- cobalt platinum silicide CoPtSi4 (space group R-3m, rhombohedral): PET-OMat-S (machine-learned potential) mean atomic volume 14.5 A^3/atom
- niobium zirconium titanium silicide NbZr2TiSi4 (space group Pm, monoclinic): PET-OMAD-S (machine-learned potential) mean atomic volume 16.1 A^3/atom
- PtRu3Ni2Si3 (space group Amm2): MACE-MPA-0 (machine-learned potential) mean atomic volume 12.6 A^3/atom
- Bi2TaNb3Ge4Sb2 (space group I4mm, tetragonal): PBE mean atomic volume 20.4 A^3/atom
- SnP (space group I4mm): RPBE mean atomic volume 23.6 A^3/atom
- CuAgBr2 (space group P-4m2): AM05 mean atomic volume 26.1 A^3/atom
- Ta2C (tantalum hemicarbide) (space group Pbcn, orthorhombic): SevenNet-l3i5 (machine-learned potential) mean atomic volume 14.1 A^3/atom [lab value: Ta2C (P-3m1): volume 13.77 Å³/atom (293 K, diffraction)]
- zinc antimonide ZnSb2 (space group Pa-3, cubic): r²SCAN+D4 mean atomic volume 24.6 A^3/atom
- Li2TiF6 (lithium hexafluorotitanate) (space group P4_2/mnm, tetragonal): LDA mean atomic volume 10.0 A^3/atom [lab value: volume 10.64 Å³/atom (diffraction)]
- scandium magnesium oxide Sc2MgO4 (space group Fd-3m, cubic): MACE-MPA-0 (machine-learned potential) mean atomic volume 12.2 A^3/atom
- Cu (copper): PBE mean atomic volume 12.0 A^3/atom [lab value: volume 11.81 Å³/atom (diffraction)]
- ZrCuSiP (space group P4/nmm, tetragonal): PET-MAD-S 1.6 (machine-learned potential) mean atomic volume 15.2 A^3/atom
- cubic perovskite cesium cadmium fluoride: PET-MAD-S 1.6 (machine-learned potential) mean atomic volume 17.9 A^3/atom
- indium aluminum arsenide InAl5As6 (space group P3m1, trigonal): PET-MAD-S 1.6+D3(BJ) (machine-learned potential) mean atomic volume 23.5 A^3/atom
- TaW2Mo3 intermetallic (space group Cmm2, orthorhombic): EAM (force field) mean atomic volume 16.0 A^3/atom
- cesium rubidium gallium sulfide CsRb3Ga4S8 (space group C2, monoclinic): PBE+D3 mean atomic volume 30.1 A^3/atom
- MoP4 (molybdenum tetraphosphide) (space group C2/c, monoclinic): MACE-MPA-0 (machine-learned potential) mean atomic volume 16.0 A^3/atom
- Sc2AlN3 (space group C2/m): PET-MAD-S 1.6 (machine-learned potential) mean atomic volume 10.4 A^3/atom
- Th (thorium) (space group Fm-3m, cubic): TPSS mean atomic volume 31.7 A^3/atom [lab value: volume 32.86 Å³/atom (diffraction)]
- anatase-type zirconia (space group I4_1/amd, tetragonal): MACE-MPA-0 (machine-learned potential) mean atomic volume 15.0 A^3/atom [lab value: ZrO2 (P21/c): volume 11.74 Å³/atom (diffraction)]
- ZrPI (space group P3m1, trigonal): r²SCAN+rVV10 mean atomic volume 28.0 A^3/atom
- titanium nickel germanide TiNiGe2 (space group Pmn2_1, orthorhombic): PET-OMat-S (machine-learned potential) mean atomic volume 14.9 A^3/atom
- potassium bismuth niobium oxide K2BiNbO6 (space group Fm-3m, cubic): revTPSS mean atomic volume 14.0 A^3/atom
- antiperovskite Ti3TlN: PET-OMat-S (machine-learned potential) mean atomic volume 15.0 A^3/atom